Calculated properties

Crystal & Symmetry & System & Theory & Remark & Top optical phonon [cm⁻¹] & measured \\
\hline
Sc$_4$SiO$_8$ & C2/m, #12 & - & DFT (PBEsol) & without LO-TO splitting & 900 & - \\
SrBa$_3$N$_4$Br$_2$ & P1, #1 & - & DFT (PBEsol) & without LO-TO splitting & 1303 & - \\
VGeSb & I4mm, #107 & on the lattice of VGeAs & r2SCAN meta-GGA & without LO-TO splitting & 300 & - \\
YScN$_2$ & Pmmn, #59 & - & DFT (PBEsol) & without LO-TO splitting & 575 & - \\
Zn$_2$STe & P3m1, #156 & - & DFT (PBEsol) & without LO-TO splitting & 298 & - \\
L12 Ir$_3$Ta & Pm-3m, #221 & at 2 GPa & vdW-DF-cx & without LO-TO splitting & 186 & - \\
ZnAgCuGeS$_4$ & I-4, #82 & on the lattice of CuAgZnSnS4 & DFT (PBEsol) & without LO-TO splitting & 329 & - \\
TaMo4 & I4/m & +3.6% biaxial strain in the (001) plane & HSE06 hybrid DFT & without LO-TO splitting & 241 & - \\
beta-SrBr2 & Fm-3m & - & DFT-LDA & without LO-TO splitting & 120 & - \\
SnInAg$_{10}$ & C2/m, #12 & +1.5% biaxial strain in the (001) plane & PET-OMat-S (machine-learned potential) & without LO-TO splitting & 148 & - \\
CuRbO$_2$ & Cmcm, #63 & - & DFT (PBEsol) & without LO-TO splitting & 664 & - \\
SrAs2 & P21/m & - & MACE-MPA-0 (machine-learned potential) & without LO-TO splitting & 191 & - \\
Sr2Fe2OS2Cl2 & I4/mmm & +1% uniaxial strain along [001] & r2SCAN meta-GGA & without LO-TO splitting & 357 & - \\
Al$_3$CuLa$_3$Si$_2$ & P-62m, #189 & - & HSE06 hybrid DFT & without LO-TO splitting & 291 & - \\
zinc selenide & R3m, #160 & - & DFT (PBEsol) & without LO-TO splitting & 241 & ZnSe (zinc blende, F-43m): highest zone-centre phonon 205 cm⁻¹ (powder, 300 K, Raman scattering) \\
Au$_2$PtBa$_3$Sb$_3$ & R32, #155 & on the lattice of Ba3PtAu2As3 & HSE06 hybrid DFT & without LO-TO splitting & 231 & - \\
As$_5$P$_3$ & P3m1, #156 & - & rVV10 & without LO-TO splitting & 374 & - \\
Sn$_2$CdPbSb$_4$ & I-4, #82 & +1.6% biaxial strain in the (001) plane & DFT (PBEsol) & without LO-TO splitting & 167 & - \\
spinel V$_2$MnO$_4$ & - & - & PET-OMat-S (machine-learned potential) & not the ground state; without LO-TO splitting & 638 & - \\
CdSnS$_2$ & P3m1, #156 & - & DFT (PBEsol) & without LO-TO splitting & 297 & - \\
GeSi3 & I-42d & - & DFT-LDA & without LO-TO splitting & 503 & Si0.75Ge0.25 (diamond-type random alloy, Fd-3m): highest zone-centre phonon 502 cm⁻¹ (film, 300 K, Raman scattering) \\
CdMg3Te4 & Pmm2 & - & r2SCAN meta-GGA & without LO-TO splitting & 275 & - \\
Ru$_2$SrS$_4$O$_2$ & C2, #5 & -2% biaxial strain in the (001) plane & MACE-MPA-0 (machine-learned potential) & doubtful: it relaxed to a cell whose proportions differ from the given one's by over 8%; without LO-TO splitting & 427 & - \\
Cd$_2$HgSTe$_2$ & C2, #5 & - & DFT (PBEsol) & without LO-TO splitting & 250 & - \\
germanium diselenide & I4$_1$/amd, #141 & - & AM05 & without LO-TO splitting & 160 & - \\
SnMgTe$_2$ & R-3m, #166 & at 1.5 GPa & DFT (PBEsol) & without LO-TO splitting & 253 & - \\
ScCuSnS3 & P21/m & - & r2SCAN meta-GGA & without LO-TO splitting & 304 & - \\
Hg$_2$OS & Cm, #8 & - & DFT (PBEsol) & without LO-TO splitting & 432 & - \\
Sr$_2$SeS$_2$ & C2/m, #12 & - & r2SCAN meta-GGA & without LO-TO splitting & 257 & - \\
Ta$_3$TiSi$_2$ & Fmm2, #42 & +1.5% biaxial strain in the (001) plane & r2SCAN meta-GGA & without LO-TO splitting & 417 & - \\
LiMgPdSn-type AlCoFeTi & - & - & r2SCAN meta-GGA & without LO-TO splitting & 366 & - \\
SnCu$_3$ & P6$_3$/mmc, #194 & - & PET-MAD-S 1.6 (machine-learned potential) & without LO-TO splitting & 218 & - \\